First-principles data

Crystal, Symmetry, Theory, Remark, Result, measured
NaTlZn2S4, R-3m, r2SCAN, -, computed band gap 1.5 eV, -
NiAs-type titanium monosulfide, -, derived from r2SCAN and from the RPA on formation and cohesion (on PBE's orbitals), -, correction by the RPA to the formation energy 0.04 eV per atom, -
cesium copper trichloride (CsCuCl₃), "P4/m, no. 83", r2SCAN+rVV10, -, volume 39 Å³/atom, CsCuCl3 (P6122): volume = 26.94 Å³/atom (diffraction)
boron triiodide (BI₃), "P6₃/m, no. 176", r2SCAN, -, formation energy -0.1 eV/atom, formation enthalpy = -11.3 kcal/mol (hydrolysis solution calorimetry)
Y₂MnRuO₇, "Imma, no. 74", r2SCAN+U, -, largest atomic moment 2.91 μB; magnetisation 0.09 T; size of the spin polarisation at Fermi level 100 %; lead of parallel spins over the best other order -66 meV per magnetic atom, -
PbPtF₆, "R3̄m, no. 166", PBE, -, formation energy -1.8 eV/atom, -
iron(II) fluoride (FeF₂), "C2/m, no. 12", r2SCAN+U, -, computed least direct gap 3.08 eV, -
sodium magnesium fluoride (NaMgF₃), "P2₁3, no. 198", r2SCAN, -, density 2.93 g/cm³; energy above competing phases 62 meV/atom; cohesive energy 4.54 eV/atom, "NaMgF3 (neighborite, Pnma): density = 3.058 g/cm³ (X-ray density)"
BaFeGaO4, C2, r2SCAN+rVV10, -, net magnetic moment 0.0 μB/atom, -
CoMo4O6(OH)2, C2, r2SCAN+U, -, formation energy -1.6 eV/atom, -
Rb₃LaF₆, "R3, no. 146", r2SCAN, -, net magnetic moment 0.0 μB/atom, -
SrTaSbO₆, "P312, no. 149", r2SCAN, -, formation energy -2.6 eV/atom, -
La₄As₃, "I4̄3d, no. 220", r2SCAN, -, volume 28 Å³/atom, -
Y₂Mn₂Co₁₅, "R3̄m, no. 166", r2SCAN, -, net magnetic moment 1.7 μB/atom, -
aluminum vanadate (AlVO₄), "P1̄, no. 2", r2SCAN, -, computed band gap 3.5 eV, -
Li₃Al₂CrO₆, "C2/m, no. 12", r2SCAN, -, largest atomic moment 2.40 μB; magnetisation 0.00 T; lead of parallel spins over the best other order -3 meV per magnetic atom, -
BeMnAlO₄, "P2₁, no. 4", r2SCAN+U, -, largest atomic moment 3.34 μB; magnetisation 0.00 T; lead of parallel spins over the best other order -14 meV per magnetic atom, -
LuNiB₄, "Pbam, no. 55", r2SCAN, -, volume 9 Å³/atom, -
FeHPO3, Pnma, HSE06, -, formation energy -1.7 eV/atom, -
MgTh₂N₃I, "P3̄m1, no. 164", r2SCAN+rVV10, -, volume 20 Å³/atom, -
GdMg₂P₂, "P3̄m1, no. 164", r2SCAN, -, density 4.28 g/cm³; energy above competing phases 49 meV/atom; cohesive energy 3.92 eV/atom; states at Fermi level 0.30 per eV per atom, -
AcNpO₄, "P2₁/c, no. 14", PBEsol, the magnetic order is undecided, net magnetic moment 0.3 μB/atom, -
KPrTe₂, "R3̄m, no. 166", PBE, 4f moments left out, net magnetic moment 0.0 μB/atom, -
ZrB, Pmmm, PBE, -, net magnetic moment 0.0 μB/atom, -
Cu₂B₂O₅, "P1̄, no. 2", r2SCAN, -, net magnetic moment 0.0 μB/atom, -
RbNa₂HoBr₆, "C2, no. 5", HSE06, 4f levels left out, computed least direct gap 5.84 eV, -
Na₂LiFeF₆, "Fm3̄m, no. 225", HSE06, -, net magnetic moment 0.0 μB/atom, -
copper hydroxyfluoride (Cu(OH)F), "P2₁/c, no. 14", r2SCAN, -, spin polarisation of a current along its best direction 0.0 %; largest altermagnetic splitting 0.00 eV; mean altermagnetic splitting 0.000 eV; lead of the best altermagnetic order over the best other -0.5 meV per magnetic atom, -
Li3PO2F4, Ama2, HSE06, -, computed least direct gap 8.23 eV; density 2.16 g/cm³; energy above competing phases 55 meV/atom, -
β-lithium iron phosphate, -, r2SCAN+U, -, mean voltage of taking out all its Li 3.30 V, -
La₃Ce₄Th₄, "I4/mmm, no. 139", r2SCAN, -, volume 32 Å³/atom, -
KCrP₂S₇, "C2, no. 5", PBE, -, density 2.27 g/cm³; cohesive energy 3.60 eV/atom, -